Q: What does SCAN+rVV10 give for Ta₁₁Cr [Cmmm, #65] (+0.8% equibiaxial strain in (001))?
A: The DOS near EF (about ±0.4 eV) is 1.241 states/eV per atom.

Task: estimate the PBEsol result for CaCu₂O₃ [Pmmn, #59].
Answer: DOS near EF (about ±0.4 eV) 0.284 states/eV per atom

Task: estimate the r2SCAN result for Sn₃Hg₃Se₂Te₄ [C2/m, #12] (C2/m configuration, 50% heteroatomic pairs).
Answer: DOS near EF (about ±0.4 eV) 0.352 states/eV per atom and ΔE relative to the Cm configuration -7.168 meV per atom

Task: estimate the PBEsol result for Rh3Ni3Ru2Al8 [P4mm].
Answer: DOS near EF (about ±0.4 eV) 0.309 states/eV per atom, Voigt–Reuss–Hill shear modulus 106.9 GPa, Young's modulus E in the Hill approximation 272.1 GPa, E_rel (reference: P4/mmm ordering, 50% unlike pairs) -7.425 meV per atom, polycrystalline Poisson's ratio ν (Hill average) 0.273 and polycrystalline longitudinal sound velocity 6.789 km/s

Task: estimate the vdW-DF-C09 result for VSe2 [P-3m1] (spins ferromagnetic).
Answer: DOS near EF (about ±0.4 eV) 0.637 states/eV per atom, spin polarization near EF 7.45 % and maximum spin magnetic moment on a single atom 0.586 μB

Task: estimate the GFN1-xTB (tight binding) result for Magnéli phase Ti₉O₁₇ (-2% equibiaxial strain in (010)).
Answer: DOS near EF (about ±0.4 eV) 0.871 states/eV per atom, energy difference ΔE with respect to the unstrained lattice 6.595 meV per atom and average of the two in-plane principal stresses (tension taken as positive) -6.032 GPa

Q: What does LDA give for HfIrSb [P42/mmc]?
A: The DOS near EF (about ±0.4 eV) is 0.576 states/eV per atom.

Task: estimate the PBEsol result for ZrCoSi [Pnma, #62] (+1.2% equibiaxial strain in (010)).
Answer: DOS near EF (about ±0.4 eV) 0.720 states/eV per atom, energy difference ΔE with respect to the unstrained lattice 3.840 meV per atom and average of the two in-plane principal stresses (tension taken as positive) 3.486 GPa

Task: estimate the r2SCAN result for Li₉Mg₂GeO₃ [P3̄m1, #164].
Answer: DOS near EF (about ±0.4 eV) 0.145 states/eV per atom

Task: estimate the LDA result for ordered Hf₀.₇₅Ti₀.₂₅Se₂ [R3̄m, #166] (in the Hf₃TiS₈ lattice).
Answer: DOS near EF (about ±0.4 eV) 0.221 states/eV per atom

Q: What does r2SCAN give for Cu2Sn3ZnO6 [P4mm] (on the lattice of Cd2Sn3ZnO6)?
A: The DOS near EF (about ±0.4 eV) is 0.278 states/eV per atom.

Q: What does LDA give for L10 FePd [P4/mmm, #123] (all spins aligned parallel)?
A: The DOS near EF (about ±0.4 eV) is 0.823 states/eV per atom, the spin polarization near EF is -45.12 % and the maximum spin magnetic moment on a single atom is 2.745 μB.
When FePd (P4/mmm) is measured, the ordered moment is 3.01 μB (for Fe, extrapolated from room temperature to 0 K, by neutron diffraction).